Calculated properties

When NaS2 (I-42d, no. 122) is calculated with vdW-DF-C09, the computed Eg is 1.87 eV. We ran HSEsol on In3GaN4 (P-43m, no. 215) and found that its computed Eg is 0.78 eV. We ran DFT-PBE on Cu5Co3 (P-6m2, no. 187) (under 4 GPa pressure) and found that its atomic volume is 12.3 A^3/atom. When SnSi2Ge3 (P3m1) is calculated with revPBE, the atomic volume is 25.5 A^3/atom. When CoPtNiAl (Pmmm, no. 47) is calculated with PET-OMat-S (machine-learned potential), the heat of formation is -0.47 eV per atom. When K2PdCl4 (P4/mmm, no. 123) ((100)-plane biaxial strain: +2.4%) is calculated with hybrid DFT (HSE06), the computed Eg is 2.77 eV. In the lab, unstrained K2PdCl4 (P4/mmm) shows an optical gap of 1.83 eV (single crystal, 8 K, optical absorption). When CuSnO2 (P4/nmm, no. 129) is calculated with DFT (LDA), the N(E) within ~0.2 eV of EF is 0.366 states/eV per atom. We ran PET-OMat-S (machine-learned potential) on PtPdSi (F-43m, no. 216) (remark: without LO-TO splitting) and found that its top zone-centre optical mode is 309 cm^-1.